Calculated properties

Formula & Symmetry & System & Method & Remark & Result & measured \\
\hline
Pb$_2$HfSnO$_6$ & P4/mmm, tetragonal & - & PBE & - & hole mass (harmonic mean over directions) 1.701 m_e & - \\
AuAg3In4 & P3m1 & - & PET-OMat-S (machine-learned potential) & - & volume 21.7 Å³ per atom & - \\
Rh$_3$Cu$_3$Al$_2$ & R-3m, rhombohedral & - & PBE & - & formation energy -0.27 eV per atom & - \\
Ba3WS6 & Fm-3m & - & B3LYP & - & calculated smallest direct gap 1.207 eV & - \\
LaNbO$_4$ & P-4m2, tetragonal & - & HSEsol & - & calculated smallest direct gap 3.235 eV & LaNbO4 (monoclinic fergusonite, C2/c): band gap 4.35 eV (powder, UV-vis diffuse reflectance) \\
orthorhombic Mn2SeSO8 & Amm2 & FM & PBEsol+U & - & net magnetic moment 0.83 μB per atom & - \\
VSe$_2$ & - & 2D sheet & vdW-DF & - & calculated band gap 0.00 eV & - \\
CdZnTe$_2$ & P-4m2, tetragonal & (110) plane strained biaxially by -2.4% & PBE & - & volume 31.7 Å³ per atom & - \\
EuIn$_2$Ir$_4$Ge$_4$ & I-42m, tetragonal & - & PBE+U & - & formation energy -0.47 eV per atom & - \\
InGa$_3$P$_4$ & P3m1, trigonal & at the lattice parameters of InGa$_3$As$_4$ & r²SCAN & - & calculated band gap 0.77 eV & - \\
Mg3Sb2P4 & P-43m & +2.4% biaxial strain in the (001) plane & PBEsol & without LO-TO splitting & highest zone-center phonon frequency 319 cm⁻¹ & - \\
Pb$_2$SnSe$_3$ & Cmmm, orthorhombic & - & PBEsol & - & volume 27.8 Å³ per atom & - \\